{"compound": "2H delafossite InCuO2", "system": "-2% equibiaxial strain in (0001)", "method": "HSEsol", "calculated band gap [eV]": 1.7}
{"compound": "27R-SiC", "method": "GFN1-xTB (tight binding)", "average volume per atom [Å³/atom]": 11, "observed": "volume = 10.34 Å³/atom (27-layer polytype, diffraction)"}
{"compound": "CuSbF4", "space_group": "R-3m", "method": "LDA", "remark": "doubtful", "hole eff. mass (directional harmonic avg.) [m0]": 5.104}
{"compound": "half-Heusler MgLiP", "space_group": "F-43m, #216", "system": "+1% [110] uniaxial strain, lateral dimensions fixed", "method": "r²SCAN", "strain-induced change in total energy [meV per atom]": 0.657, "uniaxial tensile stress (negative in compression) [GPa]": 1.181}